TiRhCu2Al8 (P422, #89) by PBEsol -> length of lattice vector a 6.129 Å, unit cell dimension c 4.947 Å, mass per unit volume 4.411 g/cm^3, ⟨dNN⟩ 2.517 Å
CsAu3Se2 (P-3m1, #164) by PBE -> mean atomic volume 34.6 Å3/atom [experimental value: volume = 29.64 Å³/atom (diffraction)]
ReNiP (P-62m, #189) by PET-OMat-S (machine-learned potential) -> Hill shear modulus 101.0 GPa, Hill-averaged Young's modulus 267.7 GPa, elastic stiffness c11 428.2 GPa, elastic stiffness c12 207.0 GPa, elastic stiffness c13 161.6 GPa, elastic stiffness c33 395.7 GPa
NaFeSn2O6 (C2/c), -0.8% biaxial strain in the (001) plane by PBEsol (remark: not the ground state) -> largest single-site spin moment (m_max) 3.977 Bohr magnetons, total energy per atom referenced to zero strain 0.624 meV atom⁻¹, mean in-plane normal stress in the tension-positive convention -0.748 GPa